O2V [I41/a], in the NbO2 lattice | DFT (PBEsol) | net magnetic moment μ 0.33 μ_B/atom
Sr2CaPBi [P4/mmm], at 6 GPa | DFT (PBEsol) | cell volume per atom 30.6 A^3/atom
KO6Zr3 [Cm] | SevenNet-l3i5 (machine-learned potential) | B_0 139 GPa
Hg2Se3Zn [P-3m1] | r2SCAN meta-GGA | E_form -0.23 eV/atom
AlO4W [I41/a] | DFT (PBEsol) | cell volume per atom 10.2 A^3/atom; vs lab value: AlO4W (C2/m): volume = 9.78 Å³/atom (diffraction)
MoPt4Ni4 [I4/mmm] | TM (remark: doubtful: it includes the strain energy of another functional's geometry) | E_form -0.09 eV/atom
GeMo3Nb3Pb [R3], +1% [0001] uniaxial strain | HSE06 hybrid DFT | cell volume per atom 16.8 A^3/atom
CuIrMo4TaW [Pmm2], (010) biaxial strain, ε_∥ = +3%, ε_⊥ = 0 | DFT (PBEsol) (remark: doubtful: the average over energy may be far from the value at the Fermi level itself, and can even change the other way) | electronic DOS in a window of about ±0.2 eV centered on the Fermi energy 1.192 states/eV per atom
LuPb [I41/amd] | r2SCAN meta-GGA | electronic DOS in a window of about ±0.2 eV centered on the Fermi energy 0.315 states/eV per atom | average electron speed at the Fermi level 6.084 10⁵ m/s
AuFe2Sc3 [P4/mmm] | DFT (PBEsol) | frequency of the lowest Γ-point optical mode (negative values denote imaginary frequencies) 77.18 cm-1
Ag3PS4 [I-42m], (001) plane strained biaxially by -1% | SCAN+rVV10 | cell volume per atom 21.0 A^3/atom; vs lab value: unstrained Ag3PS4 (Pmn21): volume = 21.32 Å³/atom (diffraction)
F6ScW [Fm-3m] | WC | cell volume per atom 16.4 A^3/atom
stannite Cu2HgSiTe4 [I-42m], at 2 GPa | r2SCAN meta-GGA | cell volume per atom 27.1 A^3/atom
VMnCo4Ga2 [R-3m], R-3m order with 50% unlike pairs | DFT (PBEsol) | E_form -0.25 eV/atom
Li2MnSnSe4 [I-4], +1.5% biaxial strain in the (110) plane | r2SCAN meta-GGA | net magnetic moment μ 0.00 μ_B/atom
CdMgO4Zn2 [Pm], (010) biaxial strain, ε_∥ = +2%, ε_⊥ = 0 | HSE06@PBE | calculated band gap E_g 2.31 eV
Fe7Ni5 [Pmm2] | DFT (PBEsol) | electronic DOS in a window of about ±0.4 eV centered on the Fermi energy 1.075 states/eV per atom | electron spin polarization in an energy window around E_F -29.14 % | largest local magnetic moment (spin contribution) 2.584 μ_B
CdHg3S3Te [R3m] | N12 | modulus of rigidity (Hill average) 15.87 GPa | VRH Young's modulus 43.03 GPa | elastic stiffness constant C11 74.87 GPa | elastic stiffness constant C12 38.20 GPa | elastic stiffness constant C13 35.09 GPa | elastic stiffness constant C33 82.02 GPa
NbPtTaTe6 [Cm], (001) plane strained biaxially by -3% | r2SCAN+rVV10 | electronic DOS in a window of about ±0.2 eV centered on the Fermi energy 0.200 states/eV per atom | ΔE vs. the undeformed cell 12.41 meV atom⁻¹ | half-trace of the in-plane stress tensor (compression negative) -2.596 GPa
CaIn2Sb [P4/mmm], pressure: 3 GPa | AM05 | cell volume per atom 24.6 A^3/atom
SSeSn2Te2 [P2] | DFT (PBEsol) | calculated band gap E_g 0.52 eV
1T-PtS2 [P-3m1], +2.25% shear strain between [11-20] and [0001] | optB88-vdW (remark: doubtful) | electron effective mass m* 0.28 m_0
BiMn2Na3O6 [C2], (001) plane strained biaxially by +1.5% | DD-r2SCANH | calculated minimum vertical band gap 2.685 eV | largest local magnetic moment (spin contribution) 3.777 μ_B
LuScSe2 [P-3m1] | r2SCAN meta-GGA | electronic DOS in a window of about ±0.4 eV centered on the Fermi energy 0.422 states/eV per atom